{"compound": "AgMnCrF6", "space_group": "P321", "method": "PBE+U", "net magnetic moment [μB per atom]": 0.89}
{"compound": "cubic perovskite PbZrO3", "expt.": "C11 = 180 GPa (cubic perovskite, single crystal, paraelectric phase, just above Tc, slightly clamped, Brillouin light scattering), C44 = 71.3 GPa (cubic perovskite, single crystal, paraelectric phase, about 151 K above the antiferroelectric transition, Brillouin light scattering)", "method": "MACE-MPA-0 (machine-learned potential)", "shear modulus (Hill average) [GPa]": 73.65, "Young's modulus (Hill average) [GPa]": 191.6, "elastic constant C11 [GPa]": 296.3, "elastic constant C12 [GPa]": 92.48, "elastic constant C44 [GPa]": 59.13, "Poisson's ratio (Hill average)": 0.301}
{"compound": "ordered Sn0.2Ge0.8S", "space_group": "R3m", "method": "PET-OMat-S (machine-learned potential)", "volume [Å³ per atom]": 21.9}
{"compound": "InAlO3", "space_group": "R-3", "method": "GGA-PBEsol", "theoretical smallest direct gap [eV]": 2.806}
{"compound": "NiPd", "space_group": "P-6m2", "method": "PBE+D2", "net magnetic moment [μB per atom]": 0.53}
{"compound": "AgIn", "space_group": "P-6m2", "system": "-1% uniaxial strain along [11-20]", "method": "GGA-PBEsol", "density of states within about 0.2 eV of the Fermi level [states/eV per atom]": 0.279, "mean Fermi velocity [10⁵ m/s]": 11.38, "energy relative to the unstrained cell [meV/atom]": 0.307, "uniaxial stress, positive in tension [GPa]": -0.251}
{"compound": "rock-salt HgS", "expt.": "HgS (F-43m): volume = 25.05 Å³/atom (diffraction)", "method": "GGA-PBEsol", "volume [Å³ per atom]": 20.4}
{"compound": "ZnAl7", "space_group": "R-3m", "method": "PET-MAD-S 1.6 (machine-learned potential)", "bulk modulus [GPa]": 84}